Calculated properties

B3LYP run on orthorhombic CsFeS2 (Immm, #71) finished: calculated lowest direct band-gap energy E_dir = 2.941 eV, maximum atom-resolved spin moment = 3.440 μ_B
LDA (VWN) run on hexagonal antiperovskite SbBa3N finished: calculated lowest direct band-gap energy E_dir = 0.754 eV
DFT (PBE) run on trigonal Si8Ge3C3Sn2 (P3m1, #156), +1% uniaxial strain along [0001] finished: mean atomic volume = 18.9 A^3/atom
PET-OMAD-S (machine-learned potential) run on face-centered cubic thallium finished: mean atomic volume = 28.5 A^3/atom [experiment: Tl (P63/mmc): volume 28.57 Å³/atom (297 K, diffraction)]
HSE06+D3(BJ) run on hexagonal CsVBr3 (P6_3/mmc, #194), +1.5% biaxial strain in the (10-10) plane (remark: not the ground state) finished: calculated energy gap = 3.19 eV
DFT (PBEsol) run on BaCdSb2 (I4/mmm) finished: a = 4.526 Å, cell parameter along the c axis = 23.96 Å, ρ = 6.677 g/cm³, ⟨dNN⟩ = 3.138 Å, minimum first-shell coordination distance d_min of Ba = 3.502 Å, longest Ba bond length in the first coordination shell = 3.980 Å [experiment: a = 4.558, c = 24.16 Å (SrZnBi2 type, single crystal, X-ray diffraction), density 6.56 g/cm³ (SrZnBi2 type, single crystal, X-ray density, X-ray diffraction)]
DFT (PBEsol) run on orthorhombic SiC (silicon carbide) (Pmm2, #25), +4.5% biaxial strain in the (100) plane finished: DOS within ~0.4 eV of EF = 0.189 states/eV per atom, E_strain = 49.96 meV atom⁻¹, direction-averaged in-plane stress σip (positive for tension) = 13.75 GPa
DFT-LDA run on B20 cobalt monogermanide (P2_13, #198) finished: mean atomic volume = 11.6 A^3/atom